We ran PET-OMAD-S (machine-learned potential) on Ag3Au (Fm-3m) and found that its elastic constant C11 is 114.8 GPa, its elastic constant C12 is 128.2 GPa and its elastic constant C44 is 66.48 GPa. We ran PBEsol on ordered IrGe0.5Si0.5 (No. 225) (remark: doubtful: the cell is unstable against strain in DFT) and found that its elastic constant C11 is 47.61 GPa, its elastic constant C12 is 345.8 GPa and its elastic constant C44 is 64.53 GPa. When AlPtTi2 (No. 123) is calculated with r2SCAN (remark: doubtful: the cell is unstable against strain in DFT), the elastic constant C11 is 124.3 GPa, the elastic constant C12 is 202.9 GPa, the elastic constant C13 is 129.8 GPa, the elastic constant C33 is 225.2 GPa and the elastic constant C44 is 62.73 GPa. We ran PBE on lanthanum disilicide (No. 139) (remark: doubtful: the cell is unstable against strain in DFT) and found that its elastic constant C11 is 80.75 GPa, its elastic constant C12 is 44.01 GPa, its elastic constant C13 is 4.79 GPa, its elastic constant C33 is 217.1 GPa and its elastic constant C44 is -21.75 GPa. When LaScO3 (P-6m2) (on the lattice of LaLuO3) is calculated with PET-OMat-S (machine-learned potential), the elastic constant C11 is 132.1 GPa, the elastic constant C12 is 70.89 GPa, the elastic constant C13 is 19.43 GPa, the elastic constant C33 is 273.7 GPa and the elastic constant C44 is -1.80 GPa. We ran PET-OMat-S (machine-learned potential) on CoGa3 (No. 123) and found that its elastic constant C11 is 139.9 GPa, its elastic constant C12 is 58.79 GPa, its elastic constant C13 is 34.13 GPa, its elastic constant C33 is 133.3 GPa and its elastic constant C44 is -21.51 GPa. We ran EAM (force field) on CoCuMoNi (No. 119) and found that its elastic constant C11 is 111.3 GPa, its elastic constant C12 is 203.1 GPa, its elastic constant C13 is 121.0 GPa, its elastic constant C33 is 178.6 GPa and its elastic constant C44 is 72.98 GPa. We ran LDA on Li2CAs2 (I4/mmm) (remark: doubtful: the cell is unstable against strain in DFT) and found that its elastic constant C11 is 34.83 GPa, its elastic constant C12 is 13.25 GPa, its elastic constant C13 is 17.57 GPa, its elastic constant C33 is 18.18 GPa and its elastic constant C44 is -2.87 GPa. When AuBiIn (No. 216) is calculated with PET-OMat-S (machine-learned potential), the elastic constant C11 is 63.22 GPa, the elastic constant C12 is 61.72 GPa and the elastic constant C44 is -4.57 GPa. When CsIn (No. 227) is calculated with PET-OMat-S (machine-learned potential), the elastic constant C11 is 14.25 GPa, the elastic constant C12 is 10.34 GPa and the elastic constant C44 is -5.03 GPa. We ran PET-OMAD-S (machine-learned potential) on AgAl2Cu (No. 225) (in the RhCuAl2 lattice) and found that its elastic constant C11 is 172.4 GPa, its elastic constant C12 is 190.5 GPa and its elastic constant C44 is 64.96 GPa. We ran PBE on rock-salt LuS (Fm-3m) and found that its elastic constant C11 is 264.1 GPa, its elastic constant C12 is 24.85 GPa, its elastic constant C44 is 20.14 GPa, its Poisson's ratio (Hill average) is 0.312, its longitudinal speed of sound in a polycrystal is 4.313 km/s and its transverse speed of sound in a polycrystal is 2.256 km/s. We ran vdW-DF on As2CaMo2 (No. 139) (remark: doubtful: the cell is unstable against strain in DFT) and found that its elastic constant C11 is 98.36 GPa, its elastic constant C12 is 120.5 GPa, its elastic constant C13 is 59.68 GPa, its elastic constant C33 is 110.4 GPa and its elastic constant C44 is -16.15 GPa. We ran EAM (force field) on CsCl-type CuPd and found that its elastic constant C11 is 126.6 GPa, its elastic constant C12 is 146.1 GPa and its elastic constant C44 is 80.21 GPa. We ran PBEsol on Si3V (No. 139) (remark: doubtful: the cell is unstable against strain in DFT) and found that its elastic constant C11 is 70.57 GPa, its elastic constant C12 is 280.8 GPa, its elastic constant C13 is 88.22 GPa, its elastic constant C33 is 245.3 GPa and its elastic constant C44 is -43.66 GPa. We ran PET-OMAD-S (machine-learned potential) on K (Im-3m) (at 4 GPa) and found that its elastic constant C11 is 13.50 GPa, its elastic constant C12 is 14.62 GPa and its elastic constant C44 is 3.31 GPa. When K (A2, Im-3m) at ambient pressure is measured, the C12 is 3.14 GPa (single crystal, 298 K, adiabatic). When K (Im-3m) at ambient pressure is measured, the C11 is 3.7 GPa (300 K) and the C44 is 1.88 GPa (single crystal).